Q: What does r2SCAN meta-GGA give for ScAg₄Sn (No. 216)?
A: The mass per unit volume is 8.402 g/cm^3, the mean NN distance is 2.901 Å, the unit-cell edge length a is 7.778 Å and the mean nearest-neighbour (NN) distance of silver for a coordination number of 6 is 2.750 Å.

Task: estimate the r2SCAN meta-GGA result for TaMnO₂F₄ (No. 123) (2 + 2 superlattice) (remark: not the ground state).
Answer: mass per unit volume 4.811 g/cm^3, mean NN distance 1.895 Å, unit-cell edge length a 3.984 Å, c-axis lattice parameter 14.96 Å, mean nearest-neighbour (NN) distance of tantalum for a coordination number of 6 1.956 Å and mean nearest-neighbour (NN) distance of manganese for a coordination number of 6 1.953 Å

Q: What does r2SCAN meta-GGA give for Ba₂CoGe (No. 160)?
A: The mass per unit volume is 4.810 g/cm^3, the mean NN distance is 2.867 Å, the unit-cell edge length a is 4.243 Å, the c-axis lattice parameter is 26.98 Å and the mean nearest-neighbour (NN) distance of barium for a coordination number of 6 is 3.284 Å.

Q: What does r2SCAN meta-GGA give for ordered TiSe₀.₅S₀.₅ (No. 187) (1 + 1 superlattice)?
A: The mass per unit volume is 5.380 g/cm^3, the mean NN distance is 2.512 Å, the unit-cell edge length a is 3.342 Å, the c-axis lattice parameter is 6.599 Å, the mean nearest-neighbour (NN) distance of selenium for a coordination number of 6 is 2.594 Å and the mean nearest-neighbour (NN) distance of sulfur for a coordination number of 6 is 2.485 Å.

Task: estimate the HSE06 hybrid DFT result for YBiO3 (P-3m1) (2 + 2 superlattice).
Answer: mass per unit volume 8.007 g/cm^3, mean NN distance 2.323 Å, unit-cell edge length a 3.726 Å, c-axis lattice parameter 11.93 Å, mean nearest-neighbour (NN) distance of yttrium for a coordination number of 7 2.384 Å and mean nearest-neighbour (NN) distance of bismuth for a coordination number of 7 2.455 Å

Task: estimate the r2SCAN meta-GGA result for Ti₄GaCuZn₆ (No. 10) (1 + 1 superlattice).
Answer: mass per unit volume 6.768 g/cm^3, mean NN distance 2.610 Å, unit-cell edge length a 4.999 Å, cell length b 4.986 Å, c-axis lattice parameter 7.058 Å and lattice angle β of the conventional cell 90.36 degrees

Q: What does HSE06 hybrid DFT give for BaSrCa₄SeTe₅ (No. 12) (2 + 2 superlattice)?
A: The mass per unit volume is 4.481 g/cm^3, the mean NN distance is 3.156 Å, the unit-cell edge length a is 7.944 Å, the cell length b is 13.76 Å, the c-axis lattice parameter is 15.18 Å and the lattice angle β of the conventional cell is 99.92 degrees.

Q: What does r2SCAN meta-GGA give for SrCoPdGa (Pmm2) (1 + 1 superlattice)?
A: The mass per unit volume is 6.288 g/cm^3, the mean NN distance is 2.609 Å, the unit-cell edge length a is 4.279 Å, the cell length b is 6.782 Å, the c-axis lattice parameter is 5.873 Å and the mean nearest-neighbour (NN) distance of palladium for a coordination number of 6 is 2.601 Å.

Task: estimate the r2SCAN meta-GGA result for LaTeO (No. 64).
Answer: mass per unit volume 6.587 g/cm^3, mean NN distance 2.554 Å, unit-cell edge length a 14.12 Å, cell length b 6.357 Å, c-axis lattice parameter 6.349 Å and mean nearest-neighbor distance dNN(Te) 2.793 Å

When CsAuSe (Cmcm) is measured, a = 7.165, b = 8.625, c = 6.862 Å (diffraction, on the paper's own axes).
Q: What does HSE06 hybrid DFT give for CsAuSe (No. 63)?
A: The mass per unit volume is 5.891 g/cm^3, the mean NN distance is 2.849 Å, the unit-cell edge length a is 7.312 Å, the cell length b is 8.774 Å, the c-axis lattice parameter is 7.185 Å and the mean nearest-neighbour (NN) distance of selenium for a coordination number of 2 is 2.433 Å.

Q: What does r2SCAN meta-GGA give for Hf6GeBi2 (P-6)?
A: The mass per unit volume is 13.13 g/cm^3, the mean NN distance is 2.820 Å, the unit-cell edge length a is 7.796 Å, the c-axis lattice parameter is 3.751 Å and the mean nearest-neighbour (NN) distance of hafnium for a coordination number of 8 is 3.036 Å.

Task: estimate the DFT (PBEsol) result for MgFePd₂ (No. 47) (remark: not the ground state).
Answer: mass per unit volume 8.452 g/cm^3, mean NN distance 2.659 Å, unit-cell edge length a 2.840 Å, cell length b 3.493 Å, c-axis lattice parameter 5.803 Å and mean nearest-neighbour (NN) distance of palladium for a coordination number of 12 2.743 Å

Q: What does DFT (PBEsol) give for Pd2Pt2NiCu3 (P4/mmm) (2 + 2 superlattice)?
A: The mass per unit volume is 13.56 g/cm^3, the mean NN distance is 2.596 Å, the unit-cell edge length a is 3.850 Å, the c-axis lattice parameter is 14.08 Å, the mean nearest-neighbour (NN) distance of palladium for a coordination number of 8 is 2.602 Å and the mean nearest-neighbour (NN) distance of platinum for a coordination number of 8 is 2.615 Å.

Q: What does DFT (PBEsol) give for HfTiCo2Pd2In2 (P4/nmm) (2 + 2 superlattice)?
A: The mass per unit volume is 10.68 g/cm^3, the mean NN distance is 2.647 Å, the unit-cell edge length a is 4.265 Å, the c-axis lattice parameter is 13.45 Å, the mean nearest-neighbour (NN) distance of hafnium for a coordination number of 13 is 2.866 Å and the mean nearest-neighbour (NN) distance of titanium for a coordination number of 13 is 2.813 Å.

Q: What does HSE06 hybrid DFT give for Zn2Cd2SSeTe2 (P-4) (2 + 2 superlattice)?
A: The mass per unit volume is 5.374 g/cm^3, the mean NN distance is 2.536 Å, the unit-cell edge length a is 6.047 Å, the c-axis lattice parameter is 12.20 Å, the mean nearest-neighbour (NN) distance of zinc for a coordination number of 4 is 2.559 Å and the mean nearest-neighbour (NN) distance of cadmium for a coordination number of 4 is 2.707 Å.

Task: estimate the r2SCAN meta-GGA result for HfZrSiGeSe₈ (No. 3) (2 + 2 superlattice).
Answer: mass per unit volume 6.157 g/cm^3, mean NN distance 2.430 Å, unit-cell edge length a 6.221 Å, cell length b 13.96 Å, c-axis lattice parameter 6.223 Å and lattice angle β of the conventional cell 90.06 degrees

Q: What does r2SCAN meta-GGA give for Y₂Ir₂AlGa₂ (No. 8)?
A: The mass per unit volume is 9.112 g/cm^3, the mean NN distance is 2.661 Å, the unit-cell edge length a is 10.16 Å, the cell length b is 4.106 Å, the c-axis lattice parameter is 7.010 Å and the lattice angle β of the conventional cell is 114.7 degrees.

Q: What does r2SCAN meta-GGA give for ZrScCu₂Si₂ (No. 31) (2 + 2 superlattice)?
A: The mass per unit volume is 5.700 g/cm^3, the mean NN distance is 2.510 Å, the unit-cell edge length a is 3.958 Å, the cell length b is 13.03 Å, the c-axis lattice parameter is 7.217 Å and the mean nearest-neighbour (NN) distance of zirconium for a coordination number of 16 is 3.029 Å.

Q: What does DFT (PBEsol) give for TbYCuInC (No. 47) (3 + 3 superlattice)?
A: The mass per unit volume is 7.654 g/cm^3, the mean NN distance is 2.387 Å, the unit-cell edge length a is 3.870 Å, the cell length b is 4.951 Å, the c-axis lattice parameter is 14.88 Å and the mean nearest-neighbour (NN) distance of yttrium for a coordination number of 2 is 2.500 Å.

Q: What does r2SCAN meta-GGA give for Ca2MoWO8 (P2/c) (2 + 2 superlattice)?
A: The mass per unit volume is 5.172 g/cm^3, the mean NN distance is 1.898 Å, the unit-cell edge length a is 5.249 Å, the cell length b is 11.38 Å, the c-axis lattice parameter is 5.247 Å and the lattice angle β of the conventional cell is 90.04 degrees.

Task: estimate the r²SCAN+rVV10 result for ordered SnSe₀.₅S₀.₅ (No. 2) (4 + 4 superlattice).
Answer: mass per unit volume 5.651 g/cm^3, mean NN distance 2.683 Å, unit-cell edge length a 4.333 Å, cell length b 6.085 Å, c-axis lattice parameter 16.38 Å and mean nearest-neighbour (NN) distance of sulfur for a coordination number of 5 2.905 Å

As measured, TiS (P-6m2) has a = 3.287, c = 3.21 Å (powder). As measured, TiS (rhombohedral, high temperature form) has a density of 4.5 g/cm³.
Task: estimate the r2SCAN meta-GGA result for TiS (No. 187).
Answer: mass per unit volume 4.464 g/cm^3, mean NN distance 2.479 Å, unit-cell edge length a 3.268 Å, c-axis lattice parameter 3.215 Å and mean nearest-neighbour (NN) distance of sulfur for a coordination number of 6 2.479 Å

Q: What does r2SCAN meta-GGA give for Ba₂SnPbO₆ (No. 123) (2 + 2 superlattice)?
A: The mass per unit volume is 7.740 g/cm^3, the mean NN distance is 2.260 Å, the unit-cell edge length a is 4.211 Å, the c-axis lattice parameter is 16.86 Å, the mean nearest-neighbour (NN) distance of tin for a coordination number of 6 is 2.083 Å and the mean nearest-neighbour (NN) distance of lead for a coordination number of 6 is 2.129 Å.

Q: What does r2SCAN meta-GGA give for PbCu₂O₃ (No. 59)?
A: The mass per unit volume is 7.284 g/cm^3, the mean NN distance is 1.962 Å, the unit-cell edge length a is 3.942 Å, the cell length b is 11.22 Å and the mean nearest-neighbour (NN) distance of lead for a coordination number of 6 is 2.626 Å.

Task: estimate the r2SCAN meta-GGA result for Sr2MnZnO2SeS (P3m1) (2 + 2 superlattice).
Answer: mass per unit volume 4.451 g/cm^3, mean NN distance 2.186 Å, unit-cell edge length a 4.007 Å, c-axis lattice parameter 23.54 Å, mean nearest-neighbour (NN) distance of sulfur for a coordination number of 3 2.464 Å and mean nearest-neighbour (NN) distance of selenium for a coordination number of 3 2.528 Å

Task: estimate the HSE06 hybrid DFT result for BaCaZrPbO6 (C2/m) (2 + 2 superlattice).
Answer: mass per unit volume 6.657 g/cm^3, mean NN distance 2.165 Å, unit-cell edge length a 10.12 Å, cell length b 5.903 Å, c-axis lattice parameter 10.12 Å and lattice angle β of the conventional cell 109.2 degrees

Task: estimate the DFT (PBEsol) result for Hf4MnFeIr2 (P4/nmm) (2 + 2 superlattice).
Answer: mass per unit volume 15.61 g/cm^3, mean NN distance 2.751 Å, unit-cell edge length a 4.493 Å, c-axis lattice parameter 12.74 Å, mean nearest-neighbour (NN) distance of iron for a coordination number of 8 2.754 Å and mean nearest-neighbour (NN) distance of manganese for a coordination number of 8 2.754 Å

Task: estimate the r2SCAN meta-GGA result for Ca2Rh2SiGeN2 (P21/m) (2 + 2 superlattice).
Answer: mass per unit volume 5.356 g/cm^3, mean NN distance 2.032 Å, unit-cell edge length a 7.785 Å, cell length b 3.894 Å, c-axis lattice parameter 8.482 Å and lattice angle β of the conventional cell 90.05 degrees

Q: What does r2SCAN meta-GGA give for ZrMoMgC (No. 186)?
A: The mass per unit volume is 5.618 g/cm^3, the mean NN distance is 2.385 Å, the unit-cell edge length a is 3.171 Å, the c-axis lattice parameter is 15.17 Å and the mean nearest-neighbour (NN) distance of zirconium for a coordination number of 3 is 2.259 Å.

Task: estimate the r²SCAN+D3(BJ) result for NbMoS₄ (No. 160) (2 + 2 superlattice).
Answer: mass per unit volume 4.745 g/cm^3, mean NN distance 2.436 Å, unit-cell edge length a 3.253 Å, c-axis lattice parameter 72.64 Å, mean nearest-neighbour (NN) distance of molybdenum for a coordination number of 6 2.419 Å and mean nearest-neighbour (NN) distance of niobium for a coordination number of 6 2.453 Å

Q: What does r2SCAN meta-GGA give for YCu₂Ni₂In (No. 44) (1 + 1 superlattice)?
A: The mass per unit volume is 8.348 g/cm^3, the mean NN distance is 2.629 Å, the unit-cell edge length a is 4.994 Å, the cell length b is 5.077 Å, the c-axis lattice parameter is 7.033 Å and the mean nearest-neighbour (NN) distance of nickel for a coordination number of 6 is 2.514 Å.

Task: estimate the r2SCAN meta-GGA result for Ca₂PdIrIn (No. 59) (2 + 2 superlattice).
Answer: mass per unit volume 7.254 g/cm^3, mean NN distance 2.807 Å, unit-cell edge length a 4.353 Å, cell length b 5.877 Å, c-axis lattice parameter 17.67 Å and mean nearest-neighbour (NN) distance of iridium for a coordination number of 3 2.669 Å